When hexagonal WAl$_{5}$ (P6$_{3}$22) is calculated with AM05, the density of states within about 0.4 eV of the Fermi energy is 0.185 states/eV per atom. When Cd2HgZn3S6 (P3m1) is calculated with DFT (r2SCAN), the harmonic average of the effective mass of holes over crystal directions is 0.485 m₀. When monoclinic BaPdTe$_{2}$O$_{6}$ (C2/c) is calculated with vdW-DF3-opt2, the harmonic average of the effective mass of holes over crystal directions is 1.730 m₀. When RaSnF6 (#148) is calculated with DFT (r2SCAN), the volume is 15.4 Å^3/atom. We ran LAK on trigonal TiSi$_{2}$Se$_{6}$ (P$\bar{3}$1m) and found that its density of states within about 0.2 eV of the Fermi energy is 0.189 states/eV per atom. We ran TASK on hexagonal Ba$_{2}$Mg$_{2}$P$_{2}$O (P6$_{3}$/mmc) and found that its electron effective mass is 0.39 m₀. We ran DFT (r2SCAN) on orthorhombic Mg$_{5}$CdTe$_{3}$Se$_{3}$ (Pmm2) and found that its E$_{form}$ is -1.07 eV/atom. When orthorhombic CaAuAgSiGe (C222$_{1}$) is calculated with DFT (LDA) (remark: doubtful: it includes the strain energy of another functional's geometry), the E$_{form}$ is -0.47 eV/atom. When cubic CdSe (Fm$\bar{3}$m) (+1% (001) biaxial strain) is calculated with optB88-vdW, the density of states within about 0.2 eV of the Fermi energy is 0.351 states/eV per atom, the average v$_{F}$ is 3.827 10⁵ m/s, the strain energy is 1.564 meV/atom and the average of the two in-plane principal stresses (tension taken as positive) is 1.118 GPa. When In2Al2PAs3 (P3m1) (+2.4% biaxial strain in the (10-10) plane, other dimensions held) is calculated with hybrid DFT (HSE06), the theoretical band gap E$_{g}$ is 1.11 eV. We ran revPBE0 on monoclinic Cs$_{2}$YSbTe$_{4}$ (P2/m) and found that its theoretical band gap E$_{g}$ is 2.31 eV. We ran MACE-MPA-0 (machine-learned potential) on trigonal Sc$_{3}$C$_{2}$ (P$\bar{3}$m1) (at 10 GPa) (remark: doubtful: it relaxed to a cell whose proportions differ from the given one's by over 8%) and found that its lowest q = 0 optical phonon frequency ν$_{opt}$ (minus sign if imaginary) is 156.7 1/cm. When trigonal ZnSbP (P3m1) (constrained to the HgSbP lattice) is calculated with optB88-vdW (remark: without LO-TO splitting), the maximum zone-center phonon frequency (no LO-TO splitting) is 325 1/cm. We ran hybrid DFT (HSE06) on tetragonal BaTiSe$_{3}$ (P4mm) and found that its E$_{form}$ is -1.60 eV/atom. When monoclinic Ir$_{2}$Hg$_{5}$ (C2/m) is calculated with DFT-PBEsol, the bulk modulus is 99 GPa. Experimentally, AgGaSe2 (I-42d) has a formation enthalpy of -239.4 kJ/mol (298 K, EMF). We ran PBEsol+D3 on tetragonal AgGaSe$_{2}$ (P4$_{2}$/m) and found that its E$_{form}$ is -0.28 eV/atom. We ran TASK on CsCl-type RuSi and found that its density of states within about 0.2 eV of the Fermi energy is 0.081 states/eV per atom. When HfZr2SiO8 (P-42m) is calculated with DFT-PBEsol, the volume is 10.4 Å^3/atom. When orthorhombic Zr$_{3}$GeO$_{8}$ (Pmmm) is calculated with DFT-PBEsol, the static relative permittivity is 35.4. We ran DFT (r2SCAN) on rhombohedral Pb$_{6}$HgS$_{6}$Se (R3m) (remark: without LO-TO splitting) and found that its maximum zone-center phonon frequency (no LO-TO splitting) is 253 1/cm. In the lab, SnS2 (P-3m1) shows a thermal conductivity of 3.45 W/(m K) (nanostructure, 16 nm, in the basal plane, 295 K, microfabricated thermoelectric measurement platform). We ran rev-vdW-DF2 on 2H-SnS$_{2}$ (uniaxial strain ∥ [1$\bar{1}$00]: -3%) and found that its lowest q = 0 optical phonon frequency ν$_{opt}$ (minus sign if imaginary) is 192.0 1/cm, its orientation-averaged phonon thermal conductivity at 300 K is 10.55 W/m·K, its phonon thermal conductivity κ$_{ph}$ in the plane normal to c at 300 K is 14.54 W/m·K and its average κ$_{L}$ at 300 K (isotopically pure) is 10.78 W/m·K. We ran HLE16 on GaAl2PAs2 (P3m1) (+2.4% biaxial strain in the (0001) plane) and found that its theoretical E$_{g}$ (direct) is 1.438 eV. When Ba2Bi2O2S3 (C2/m) is calculated with r2SCAN0, the theoretical E$_{g}$ (direct) is 3.156 eV. We ran WC on triclinic TlTeS (P1) and found that its theoretical E$_{g}$ (direct) is 0.588 eV.